We ran r2SCAN on LaMgSiB<sub>3</sub> (P4/mmm) and found that its r2SCAN square-wire resistivity ρ (w = 8 nm, T = 300 K) is 45.6 μΩ-cm.
When CaBe<sub>2</sub>P<sub>2</sub> (P-3m1) is calculated with a calculation of effective masses (r2SCAN on HSE06's structure, without spin-orbit coupling), the m<sub>h</sub>* along the lightest direction is 0.29 m0, the maximum eigenvalue of the hole effective-mass tensor is 0.63 m0, the separation ΔE between the top valence band and the next lower band at the hole band edge is 0.00 eV, the minimum energy separation to the next conduction band for states near the CBM is 1.02 eV and the minimum splitting between the top two valence bands near the VBM is 0.00 eV.
When Sc<sub>2</sub>In<sub>3</sub> (P4/m) is calculated with LDA, the cell volume per atom is 21 Å³ per atom.
When GeSe (Pnma) is measured, the volume is 22.57 Å³/atom (diffraction). When alpha-germanium(II) selenide (Pnma) is calculated with r2SCAN+rVV10, the cell volume per atom is 23 Å³ per atom.
We ran r2SCAN on sodium aluminum hexafluoride (R-3) and found that its net spin moment is 0.0 Bohr magnetons per atom.
When BaSrH<sub>2</sub>I<sub>2</sub> (P4mm) is calculated with r2SCAN, the cell volume per atom is 28 Å³ per atom.
When NaMg<sub>2</sub>InS<sub>4</sub> (Cmmm) is calculated with r2SCAN, the cell volume per atom is 19 Å³ per atom.
We ran r2SCAN+rVV10, from the Fermi surface on Na<sub>3</sub>Hg (P6<sub>3</sub>/mmc) and found that its average plasma frequency ω<sub>p</sub> is 4.42 eV.
When SrCu<sub>2</sub>Si<sub>2</sub> (I4/mmm) (compare: mixture) is calculated with LDA against the same mixture, the LDA decomposition energy (compound minus competing-phase mixture) is -13 meV/atom.
We ran r2SCAN+rVV10 on ZnGaON (Pmn2<sub>1</sub>) and found that its highest piezoelectric coupling k² for thickness-longitudinal vibration is 3.1 %, its maximum longitudinal piezoelectric strain coefficient is 5.0 pC/N, its largest e<sub>33</sub> over all crystal orientations is 0.97 C m⁻², its piezoelectric voltage coefficient g<sub>33</sub> along the direction of its maximum is 49.4 mV m/N, its d<sub>h</sub> is 0.7 pC/N and its max. piezoelectric shear coefficient d<sub>shear</sub> is 7.9 pC/N.
When Zr<sub>3</sub>V<sub>3</sub>Ga<sub>8</sub> (Immm) is calculated with r2SCAN, the cell volume per atom is 17 Å³ per atom.
We ran r2SCAN+rVV10 on ThIrSi (I41md) and found that its formation energy per atom is -1.1 eV atom⁻¹.